Pb3SeTe2 (C2/c, #15) by DFT (PBEsol) → ΔEf -0.41 eV atom⁻¹
CaSn2 (R-3m, #166) by DFT (PBEsol) → ΔEf -0.51 eV atom⁻¹
La2Al4Sn3Si (Amm2, #38) by DFT (r2SCAN) → ΔEf -0.27 eV atom⁻¹
In4P3As (R3m) by BEEF-vdW (remark: doubtful: it includes the strain energy of another functional's geometry) → ΔEf -0.20 eV atom⁻¹
V4SnC2Se (P-6m2, #187) by SevenNet-l3i5 (machine-learned potential) → ΔEf -0.46 eV atom⁻¹
Ti3Pd3Ge2Si (P-62m, #189) by MS2 (remark: doubtful: it includes the strain energy of another functional's geometry) → ΔEf -0.77 eV atom⁻¹
TaNbAgS4 (P3m1, #156) by r2SCAN+D3(BJ) → ΔEf -1.11 eV atom⁻¹
BaPt2As2 (I4/mmm, #139) by DFT (PBEsol) → ΔEf -0.79 eV atom⁻¹
BaSr3Zn3F14 (P31m) by DFT (r2SCAN) → ΔEf -3.52 eV atom⁻¹
Sc4InGaN2 (P-6m2) by hybrid DFT (HSE06) (remark: doubtful: it includes the strain energy of another functional's geometry) → ΔEf -1.30 eV atom⁻¹
Ti2O3 (Pbcn) by SCAN+rVV10 (remark: doubtful: it includes the strain energy of another functional's geometry) → ΔEf -3.20 eV atom⁻¹ [lab value: Ti2O3 (β, R-3c): formation enthalpy -1520.9 kJ/mol (298 K)]
Hf3Zn3N (Fd-3m) by PET-OMAD-S (machine-learned potential) → ΔEf -0.80 eV atom⁻¹
Zr2Ni4InGa (P-3m1, #164) by DFT (r2SCAN) → ΔEf -0.50 eV atom⁻¹
In3BiSSeTe4 (Cm, #8) by DFT (r2SCAN) (remark: doubtful: it includes the strain energy of another functional's geometry) → ΔEf -0.40 eV atom⁻¹
Lu2SnTe (I-42d, #122) by DFT (PBEsol) → ΔEf -0.33 eV atom⁻¹
RaTe (Fm-3m) by SCAN+rVV10 → ΔEf -1.91 eV atom⁻¹
YRu2BP (Cmcm, #63) by DFT (r2SCAN) → ΔEf -0.82 eV atom⁻¹
HfZrTiS6 (Cm, #8) by rev-vdW-DF2 (remark: doubtful: it includes the strain energy of another functional's geometry) → ΔEf -1.62 eV atom⁻¹
HfCoAl (P-62m) by DFT (r2SCAN) → ΔEf -0.51 eV atom⁻¹
IrPTe (P2_1/c, #14) by DFT (LDA) (remark: doubtful: it includes the strain energy of another functional's geometry) → ΔEf -0.52 eV atom⁻¹
Hf2CN (P4/nmm, #129) by mBEEF (remark: doubtful: it includes the strain energy of another functional's geometry) → ΔEf -1.50 eV atom⁻¹
vacancy-ordered double perovskite Rb2TiBr6 by vdW-DF → ΔEf -1.89 eV atom⁻¹ [lab value: formation enthalpy -1505 kJ/mol (powder, 298.15 K, National Bureau of Standards evaluation of solution calorimetry)]
SrIn2Ge2O8 (P-3) by DFT (r2SCAN) → ΔEf -2.02 eV atom⁻¹
Zr3MoV2Si3 (Amm2) by DFT (r2SCAN) → ΔEf -0.73 eV atom⁻¹